{"formula": "HfZr2VN4", "sg": "Pmm2", "case": "spins ferromagnetic", "xc": "PBEsol", "net magnetic moment μ [μB per atom]": 0.2}
{"formula": "Ti₂Ru₂AsP", "sg": "P6̄, No. 174", "case": "lattice parameters set to Hf₂Ru₂AsP values", "xc": "PBEsol", "calculated band-gap energy [eV]": 0.0}
{"formula": "B1 InN", "xc": "PBEsol", "atomic volume [Å^3/atom]": 13, "lab value": "InN (P63mc): volume 15.39 Å³/atom (diffraction)"}
{"formula": "CuPt-ordered Ga2PAs", "sg": "R3m", "xc": "PBE0@PBE", "calculated direct gap E_g,dir [eV]": 2.474, "lab value": "GaP0.5As0.5 (alloy, F-43m): smallest direct gap 2.04 eV (polycrystal, 1e+17 carriers per cm³, 300 K, electroreflectance)"}